Calculated properties

crystal & symmetry & case & functional & remark & result & expt. \\
\hline
ZrNiGe & P4/nmm, tetragonal & at a pressure of 15 GPa & SCAN & - & electronic DOS in a window of about ±0.2 eV centered on the Fermi energy 0.469 states/eV per atom & - \\
KLiZnO2 & C2/m & +3.6% uniaxial strain along [001], other dimensions held & GGA-PBEsol & - & longitudinal stress in uniaxial tension (+) or compression (−) 3.937 GPa & - \\
AgZn₅ & F4̄3m, cubic & - & LAK & - & calculated Eg 0.00 eV & - \\
FePt₆Ag & P4/mmm, tetragonal & - & r²SCAN-L & - & spin polarization ratio near the Fermi energy -9.00 %; highest spin magnetic moment among all atomic sites 3.262 μB & - \\
aluminum (Al) & Pm3̄n, cubic & - & EAM (force field) & - & cell volume per atom 16.2 Å³ per atom & Al (Fm-3m): volume 16.60 Å³/atom (diffraction) \\
lanthanum bismuthide (LaBi) & P4/mmm, tetragonal & fixed LaSb cell & PBEsol+D3 & - & electronic DOS in a window of about ±0.2 eV centered on the Fermi energy 0.466 states/eV per atom & - \\
Fe7Ru & Fm-3m & - & r²SCAN+rVV10 & doubtful: the average over energy may be far from the value at the Fermi level itself, and can even change the other way & electronic DOS in a window of about ±0.2 eV centered on the Fermi energy 0.818 states/eV per atom & - \\
InCuFe₂S₄ & I4̄2m, tetragonal & - & MACE-MPA-0 (machine-learned potential) & - & lowest optical phonon frequency at Γ (imaginary shown as negative) 71.26 cm^-1 & - \\
C₁₈H₁₆O₄S₂ & P2₁/c, monoclinic & at a pressure of 4 GPa & r²SCAN+D4 & - & calculated smallest direct gap 2.794 eV & - \\
C₁₄H₄O₁₂ & P1̄, triclinic & - & SG4 & - & directionally averaged hole effective mass (harmonic mean) 1.870 m_e & - \\
Zr₂SiC & P6₃/mmc, hexagonal & biaxial ε∥ = -0.5%, (0001) plane & r²SCAN & - & cell volume per atom 16.1 Å³ per atom & - \\
SrPdIn₃Ga & Cm, monoclinic & - & v2-sregTM & - & calculated Eg 0.00 eV & - \\
LiIn₃P₂Te₂ & P4̄m2, tetragonal & - & PET-MAD-S 1.6+D3(BJ) (machine-learned potential) & without LO-TO splitting & ω_max(Γ) 363 cm^-1 & - \\
CrZn₁₂ & Im3̄, cubic & - & r²SCAN & not the ground state & length of lattice vector a 7.302 Å; theoretical density 7.137 g/cm^3; mean NN distance 2.650 Å & - \\
CrRh₅ & P4/mmm, tetragonal & +2.4% strain applied along the [100] axis & r²SCAN+rVV10 & - & electronic DOS in a window of about ±0.2 eV centered on the Fermi energy 1.119 states/eV per atom & - \\
C₅H₁₂S₄ & I4̄, tetragonal & - & rVV10 & doubtful & me* 1.50 m_e & - \\